At the r2SCAN+D3(BJ) level, SnPtS₂Se₂ (space group P3m1) (uniaxial [11̄00] strain of +2.4%) shows a volume of 23 Å³/atom.

Experiment gives unstrained NiSi (Pnma) a volume of 12.09 Å³/atom (diffraction). At the LDA level, MnP-type NiSi (space group Pnma) (-3% biaxial strain in the (010) plane) shows a volume of 11 Å³/atom.

At the MACE-MPA-0 (machine-learned potential) level, In₅Ga₂Sb₇ (space group R3m) shows a volume of 34 Å³/atom.

According to PBE, CrV2CGe (space group Cmcm) has a volume of 12 Å³/atom.